Calculations on Al₆N₅As (R3) with HSE06 yield an elastic tensor component C33 of 314.2 GPa, an elastic tensor component C44 of 86.89 GPa, a VRH Poisson's ratio of 0.257, an empirically predicted hardness HV of 14.90 GPa, an aggregate compressional wave velocity VP of 9.211 km/s and an isotropic aggregate VS of 5.266 km/s.

Calculations on LaHI2 (P63/mmc) with HSE12s yield a calculated direct gap Eg,dir of 4.042 eV.

Calculations on ZrSnSi₂O₈ (I4̄) (biaxially strained by +1.5% in the (001) plane) with r2SCAN yield a lattice constant a of 4.775 Å, a lattice parameter c of 10.49 Å, a density of 5.473 g cm⁻³, a mean nearest-neighbour (NN) spacing of 1.743 Å, a minimum first-shell distance around Si of 1.659 Å and a longest Si–neighbour distance in the first coordination sphere of 1.666 Å.

With PET-OMat-S+D3(BJ) (machine-learned potential), we obtain for In3AlN3As (Pm) (+1.2% biaxial strain in the (100) plane) an energy relative to the unstrained structure of 2.915 meV/atom and a mean in-plane stress (negative in compression) of 2.359 GPa.

With PBEsol, we obtain for Sn₃AsO₄F₃ (R3) a formation energy per atom of -1.68 eV/atom.

With HSE06, we obtain for Mn₆NO (R3̄) (remark: not the ground state; doubtful) a V/N of 9.3 Å³/atom.

With PBE0, we obtain for AuCuS (Cmcm) a V/N of 19.3 Å³/atom.

Calculations on Co₃Cu₃Al₂ (Amm2) with WC yield a magnetic moment of 0.28 μB/atom.

With r2SCAN, we obtain for WP (I41md) a V/N of 14.5 Å³/atom. When WP (Pnma) is measured, the volume is 14.39 Å³/atom (diffraction).

With PET-OMat-S (machine-learned potential), we obtain for In₂S₂Se (I4₁md) a V/N of 32.5 Å³/atom.

With SCAN+rVV10, we obtain for C₂₂H₃₂Te₄ (P1̄) a calculated direct gap Eg,dir of 0.849 eV.

With PBEsol, we obtain for Cu₄NpO₅ (I4/m) (remark: without LO-TO splitting) a highest Γ-point phonon frequency of 472 cm⁻¹.

With HSE06+D3, we obtain for AuCl3 (P21/c) (+0.5% biaxial strain in the (001) plane) a calculated direct gap Eg,dir of 2.712 eV.

Calculations on ScPt₂Ge (Cmcm) with WC yield an electronic density of states near the Fermi level (within about 0.2 eV) of 0.284 states/eV per atom.

With HSE06, we obtain for Ca₅Cd (C2/m) (remark: doubtful: it relaxed to a cell whose proportions differ from the given one's by over 8%; without LO-TO splitting) a highest Γ-point phonon frequency of 162 cm⁻¹.

Calculations on Zr₂HfPdSi₄ (Pm) (+3.6% [100] uniaxial strain) with PBEsol yield a V/N of 16.7 Å³/atom.

With HSE12s, we obtain for CaAu₄In₂ (I4/mmm) a calculated bandgap energy of 0.00 eV.

Calculations on HfSc2Ga4 (Immm) with SevenNet-0 (machine-learned potential) yield a V/N of 18.9 Å³/atom.

Calculations on 3R-niobium disulfide with HSE06+D3(BJ) yield a K0 of 65 GPa. When it is measured, the bulk modulus is 57 GPa (3-layer polytype, powder X-ray diffraction in a diamond anvil cell to 14 GPa).

With r2SCAN+D3(BJ), we obtain for SiP₂O₆F₂ (P3̄) a density of 3.027 g cm⁻³, a mean nearest-neighbour (NN) spacing of 1.535 Å, a lattice constant a of 4.728 Å, a lattice parameter c of 6.350 Å and an average distance from the Si site to its 6 nearest neighbors of 1.761 Å.

Calculations on C₂CuN₂Se₂ (C2/m) (0.5 GPa) with rVV10 yield a V/N of 17.8 Å³/atom.

With PBEsol+D3(BJ), we obtain for In₄GaAlN₆ (P3) a calculated direct gap Eg,dir of 0.507 eV.

Calculations on CsPbInCl₆ (P312) (biaxially strained by -1.5% in the (0001) plane) with DSH yield a calculated bandgap energy of 6.33 eV.

With r2SCAN, we obtain for AlB2-type chromium diboride ((0001) plane strained biaxially by +3%, remaining dimensions unchanged) (remark: doubtful; without LO-TO splitting) a highest Γ-point phonon frequency of 779 cm⁻¹.